Computed values

La2S2Te [No. 164] / r2SCAN meta-GGA / calculated band gap: 2.16 eV
Cs2NaLi2Br5 [No. 12] / HSE06 hybrid DFT / calculated band gap: 5.73 eV
Au5Zn3 [No. 123], +1.5% biaxial strain in the (001) plane / HSE06 hybrid DFT / calculated band gap: 0.00 eV
Cr8InGa [No. 83] / AM05 / calculated band gap: 0.00 eV
Ba2PBr [R-3m] / DFT-LDA / calculated band gap: 1.16 eV
PtCo3Ni [No. 160], -0.75% uniaxial strain along [010] / r2SCAN meta-GGA / calculated band gap: 0.00 eV
MnNi6 [No. 12], on the lattice of MnFe6 / DFT (PBEsol) / calculated band gap: 0.00 eV
CuNb2Sb3 [P-4m2] / DFT-LDA / calculated band gap: 0.00 eV
HfNbSnS6 [No. 146] / HSE06 hybrid DFT / calculated band gap: 0.00 eV
Ta3NbO10 [No. 1], -1.5% uniaxial strain along [100] / DD-RSH-CAM / calculated band gap: 5.11 eV
RhAl [No. 198], on the lattice of PtAl / PBEsol+DMFT / calculated band gap: 0.00 eV
36H-SiC, +1.5% uniaxial strain along [0001] / HSE06 hybrid DFT / calculated band gap: 2.67 eV; vs observed: unstrained SiC (8H, P63mc): band gap = 2.86 eV (indirect, exciton gap)
TaMoCo3Cu [No. 160] / SOGGA11 / calculated band gap: 0.00 eV
Mn3Pt [Pm-3m], spins parallel / r2SCAN+SOC / calculated band gap: 0.00 eV; vs observed: Mn3Pt (cubic L1_2, Pm-3m): band gap = 0 eV (metallic, no gap)
CdB2O3F2 [No. 157] / SCAN+rVV10 / calculated band gap: 3.47 eV
ScSnF5 [No. 71] / HSE06 hybrid DFT / calculated band gap: 4.22 eV
CuAgN2C2O2 [No. 2], P-1 order with 100% unlike pairs / HSE06+D3(BJ) / calculated band gap: 3.14 eV
In3AlGa2P3Sb3 [P31m], P31m order with 33% unlike pairs / HSEsol / calculated band gap: 0.54 eV
Zr2OsCo [No. 166], +3% biaxial strain in the (110) plane, other dimensions held / HSE06 hybrid DFT (remark: not the ground state) / calculated band gap: 0.00 eV
wurtzite-derived Mg2PN3, +2.4% biaxial strain in the (100) plane, other dimensions held / DD-r2SCANH / calculated band gap: 5.68 eV; vs observed: unstrained Mg2PN3 (Cmc21): band gap = 5.0 eV (powder, diffuse reflectance)
Ni2CuIn5 [No. 44], at 4 GPa / r2SCAN meta-GGA / calculated band gap: 0.00 eV
Au4AlGa3O8 [P1] / r2SCAN meta-GGA / calculated band gap: 0.32 eV
vacancy-ordered double perovskite Rb2PtCl6 [Fm-3m], +0.5% biaxial strain in the (001) plane / DD-RSH-CAM / calculated band gap: 4.97 eV
Ag2CdSnSe3Te [No. 8] / DFT-LDA / calculated band gap: 0.00 eV